Calculated properties

At the r2SCAN meta-GGA level, Mn3Ni (P63/mmc) shows a shear elastic modulus of 65 GPa and a Young's modulus of 164 GPa.
At the r2SCAN meta-GGA level, SrZn2O3 (Immm, No. 71) shows a shear elastic modulus of 61 GPa and a Young's modulus of 158 GPa.
When TiMn2 (P63/mmc) is measured, the Young's modulus is 217 GPa (micro-indentation at room temperature). According to r2SCAN meta-GGA, C14 TiMn2 has a shear elastic modulus of 93 GPa and a Young's modulus of 206 GPa.
According to r2SCAN+rVV10, K2Cd3SnAs4 (Cm, No. 8) has a shear elastic modulus of 20.9 GPa and a Young's modulus of 52 GPa.
At the r2SCAN+U level, RbFeTi3O8 (Cm, No. 8) shows a shear elastic modulus of 53 GPa and a Young's modulus of 142 GPa.
At the r2SCAN meta-GGA level, Bi2SiO5 (Cmc2_1, No. 36) shows a shear elastic modulus of 51 GPa and a Young's modulus of 125 GPa.
At the r2SCAN meta-GGA level, CuNiGe2O6 (P-1) shows a shear elastic modulus of 55 GPa and a Young's modulus of 142 GPa.
At the r2SCAN+rVV10 level, Ho5Al2Bi2 (Cmce, No. 64) shows a shear elastic modulus of 34 GPa and a Young's modulus of 86 GPa.
According to r2SCAN+rVV10, AuInI4 (I-4, No. 82) has a shear elastic modulus of 6 GPa and a Young's modulus of 15 GPa.
According to r2SCAN meta-GGA, Ti2NbZn (P4/mmm, No. 123) has a shear elastic modulus of 42 GPa and a Young's modulus of 111 GPa.
According to r2SCAN meta-GGA, Dy3Fe6Ge5 (Immm) has a shear elastic modulus of 71 GPa and a Young's modulus of 173 GPa.
According to r2SCAN meta-GGA, Ni5In (P6/mmm) has a shear elastic modulus of 71 GPa and a Young's modulus of 187 GPa.
According to r2SCAN meta-GGA, Cu3PSe4 (I-42m, No. 121) has a shear elastic modulus of 30.2 GPa and a Young's modulus of 79.5 GPa.
At the r2SCAN meta-GGA level, TaMoN (P4/nmm, No. 129) shows a shear elastic modulus of 184 GPa and a Young's modulus of 465 GPa.
At the r2SCAN meta-GGA level, BaPd5 (P6/mmm, No. 191) shows a shear elastic modulus of 42 GPa and a Young's modulus of 112 GPa.
According to r2SCAN meta-GGA, SrMn2As2 (I4/mmm) has a shear elastic modulus of 22 GPa and a Young's modulus of 58 GPa.
At the r2SCAN meta-GGA level, Hf3Zr2Ni2 (C2/m, No. 12) shows a shear elastic modulus of 45 GPa and a Young's modulus of 121 GPa.
At the r2SCAN meta-GGA level, La3Mn2S6Cl (P21) shows a shear elastic modulus of 26 GPa and a Young's modulus of 64 GPa.
At the r2SCAN meta-GGA level, Re3Fe (Pm-3m, No. 221) shows a shear elastic modulus of 155 GPa and a Young's modulus of 402 GPa.
At the r2SCAN meta-GGA level, Pt3Si (C2/m, No. 12) shows a shear elastic modulus of 63 GPa and a Young's modulus of 173 GPa.
At the DFT (PBEsol) level, B2 FeCo (Pm-3m) shows a shear elastic modulus of 101 GPa and a Young's modulus of 262 GPa.
According to r2SCAN meta-GGA, Na2Sc2Sb2O (I4/mmm, No. 139) has a shear elastic modulus of 29 GPa and a Young's modulus of 74 GPa.
At the r2SCAN+rVV10 level, Mg4TeSe3 (Pmn2_1, No. 31) shows a shear elastic modulus of 16 GPa and a Young's modulus of 42 GPa.
As measured, La (P63/mmc) has a shear modulus of 14.3 GPa (α, 298 K) and a Young's modulus of 38 GPa (dhcp). At the r2SCAN meta-GGA level, α-La shows a shear elastic modulus of 12 GPa and a Young's modulus of 31 GPa.